Benchmark for CaGa2S4 (P21/c)

Volume. Experiment gives 22.55 Å³/atom (270 K, diffraction). Calculations give 22.99 Å³/atom with HSE06 and 22.77 Å³/atom with r2SCAN.